{"compound": "Li4H4SeSO10", "space_group": "P1", "method": "B3LYP", "calculated VBM–CBM gap [eV]": 6.57}
{"compound": "GaIn2PAs2", "space_group": "#44", "system": "(010) surface plane, 8.3 Å thick", "method": "PBE+D3", "calculated VBM–CBM gap [eV]": 0.98}
{"compound": "cesium hexachlorotitanate", "space_group": "#225", "system": "(111) surface plane, 11.8 Å thick", "measured": "Cs2TiCl6 (Fm-3m): optical gap 2.54 eV (film, optical absorption onset)", "method": "HSE06", "calculated VBM–CBM gap [eV]": 3.73}
{"compound": "In2GaAlN4", "space_group": "Pm", "method": "HSE06@PBE", "calculated VBM–CBM gap [eV]": 2.04}